{"compound": "trigonal Cu2In", "space_group": "P-3m1", "method": "GGA-PBEsol", "computed electronic band gap [eV]": 0.0}
{"compound": "orthorhombic CoFe3", "space_group": "Cmmm", "system": "uniaxially strained by +3% along [010]", "expt.": "unstrained Fe0.75Co0.25 (alloy, Im-3m): saturation moment per atom = 2.45 μB (magnetization)", "method": "GGA-PBE", "net magnetization [μB per atom]": 2.3}
{"compound": "hexagonal ReNbS4", "space_group": "P-6m2", "method": "DFT-LDA", "electronic density of states near the Fermi level (within about 0.2 eV) [states/eV per atom]": 0.711, "largest local spin magnetic moment μ_spin [μ_B]": 0.001}
{"compound": "fluorite-type NiSi2", "method": "GGA-PBE", "electronic density of states near the Fermi level (within about 0.2 eV) [states/eV per atom]": 0.304, "mean Fermi speed [10⁵ m/s]": 6.913, "Voigt–Reuss–Hill shear modulus [GPa]": 47.33, "Young's modulus E in the Hill approximation [GPa]": 128.0, "C11 [GPa]": 179.4, "C12 [GPa]": 126.2}
{"compound": "orthorhombic Co2Fe4Mn", "space_group": "Fmm2", "system": "+1.6% (001) biaxial strain, out-of-plane dimension fixed", "method": "GGA-PBE", "nearest-neighbor distance averaged over all atoms [Å]": 2.460, "shortest Fe–neighbor distance in the first coordination shell [Å]": 2.450, "maximum first-shell Fe–neighbour separation r_max [Å]": 2.496}
{"compound": "CsCl-type CsBr", "space_group": "Pm-3m", "expt.": "band gap = 7.3 eV (CsCl type, mostly low-temperature values)", "method": "GGA-PBE", "computed electronic band gap [eV]": 4.2}
{"compound": "Y3AlO6", "space_group": "R3", "method": "r2SCAN meta-GGA", "B0 [GPa]": 155}
{"compound": "rhombohedral NbTaLi2Se6", "space_group": "R3", "method": "PW91", "mh* (harmonic average over directions) [mₑ]": 0.488}
{"compound": "cubic SrRuO3", "space_group": "Pm-3m", "method": "SevenNet-0 (machine-learned potential)", "remark": "not the ground state", "enthalpy of formation [eV per atom]": -1.8}
{"compound": "ZnSn3O4", "system": "ultrathin sheet, biaxially strained in plane by +4.5%", "method": "GGA-PBE", "remark": "doubtful", "ionisation energy [eV]": 4.8}
{"compound": "orthorhombic AgCoV", "space_group": "Imm2", "system": "under biaxial strain of +1.5% in the (001) plane", "method": "LAK", "remark": "doubtful", "computed electronic band gap [eV]": 0.0}
{"compound": "triclinic Mg4Si3GeN8", "space_group": "P1", "method": "SevenNet-0+D3(BJ) (machine-learned potential)", "enthalpy of formation [eV per atom]": -1.2}
{"compound": "rocksalt SrTe", "system": "under biaxial strain of -1.5% in the (001) plane", "method": "GGA-PBEsol", "ε(0)": 11}
{"compound": "trigonal Al2In2PSb3", "space_group": "P3m1", "method": "GGA-PBEsol", "density [g/cm3]": 4.783, "nearest-neighbor distance averaged over all atoms [Å]": 2.602, "lattice parameter a [Å]": 4.359, "lattice parameter c [Å]": 14.34, "mean Al-site bond distance (CN = 4) [Å]": 2.634}
{"compound": "Ga4Sb3Bi", "space_group": "Cm", "method": "PET-OMat-S (machine-learned potential)", "average volume per atom [Å³ per atom]": 31}
{"compound": "tetragonal Ba2S3", "space_group": "I41md", "system": "+4.5% uniaxial deformation along [001], cell otherwise fixed", "method": "SevenNet-0+D3(BJ) (machine-learned potential)", "E(ε) − E(0) [meV/atom]": 11.03, "uniaxial stress (tension positive) [GPa]": 2.515}
{"compound": "orthorhombic PtFe2MnB2", "space_group": "Cmm2", "method": "GGA-PBEsol", "electronic density of states near the Fermi level (within about 0.4 eV) [states/eV per atom]": 0.791, "degree of spin polarisation around EF [%]": -4.68, "largest local spin magnetic moment μ_spin [μ_B]": 2.122}
{"compound": "rhombohedral AlIn2Sc2N5", "space_group": "R3m", "method": "MACE-MPA-0 (machine-learned potential)", "B0 [GPa]": 187}
{"compound": "HfNbV2O8", "space_group": "P2", "method": "HSE03", "largest local spin magnetic moment μ_spin [μ_B]": 1.471}
{"compound": "TiNb2CN2", "space_group": "P3m1", "system": "+2.4% uniaxial strain along [11-20]", "method": "AM05", "electronic density of states near the Fermi level (within about 0.2 eV) [states/eV per atom]": 0.462}
{"compound": "orthorhombic MoZrSiGe", "space_group": "Pmmm", "method": "r2SCAN meta-GGA", "electronic density of states near the Fermi level (within about 0.2 eV) [states/eV per atom]": 0.516, "mean Fermi speed [10⁵ m/s]": 5.867}
{"compound": "trigonal Ga3InSe3S", "space_group": "P3m1", "system": "uniaxially strained by +1% along [0001]", "method": "r2SCAN+rVV10", "me* [mₑ]": 0.16}
{"compound": "α-SnCsI3", "system": "uniaxially strained by +0.8% along [001]", "expt.": "unstrained SnCsI3 (Pnma): volume = 43.59 Å³/atom (300 K, diffraction)", "method": "PW91", "average volume per atom [Å³ per atom]": 50}
{"compound": "hexagonal SnPbNa2O4", "space_group": "P-6m2", "method": "SevenNet-l3i5 (machine-learned potential)", "remark": "without LO-TO splitting", "maximum zone-center phonon frequency (no LO-TO splitting) [cm-1]": 574}
{"compound": "monoclinic B3AlP4", "space_group": "Cm", "method": "r2SCAN+D3(BJ)", "average volume per atom [Å³ per atom]": 14}
{"compound": "monoclinic TiBr4", "space_group": "C2/c", "system": "under biaxial strain of -1.2% in the (001) plane", "expt.": "unstrained TiBr4 (Pa-3): volume = 35.67 Å³/atom (diffraction)", "method": "r2SCAN+D3(BJ)", "average volume per atom [Å³ per atom]": 29}
{"compound": "orthorhombic SnGeSi2O8", "space_group": "Cmm2", "method": "rigid-ion Morse (force field)", "average volume per atom [Å³ per atom]": 9}
{"compound": "tetragonal SnTi2BaO6", "space_group": "P4/mmm", "method": "MACE-MPA-0+D3(BJ) (machine-learned potential)", "lowest q = 0 optical phonon frequency ν_opt (minus sign if imaginary) [cm-1]": -176.8}
{"compound": "tetragonal TiHfO4", "space_group": "I-4m2", "system": "at p = 12 GPa", "method": "HSE06 hybrid DFT", "computed minimum direct band gap [eV]": 4.140}
{"compound": "monoclinic Cd6Se5Te", "space_group": "Cm", "method": "DFT-LDA", "enthalpy of formation [eV per atom]": -0.5}
{"compound": "YAlO3", "space_group": "R-3c", "system": "-1.2% uniaxial strain along [0001]", "method": "GGA-PBE", "E(ε) − E(0) [meV/atom]": 1.494, "uniaxial stress (tension positive) [GPa]": -3.861}
{"compound": "zinc-blende ZnSe", "space_group": "F-43m", "system": "+1% biaxial strain in the (111) plane", "expt.": "unstrained ZnSe (zincblende, F-43m): band gap = 2.67 eV", "method": "TASK", "computed electronic band gap [eV]": 2.6}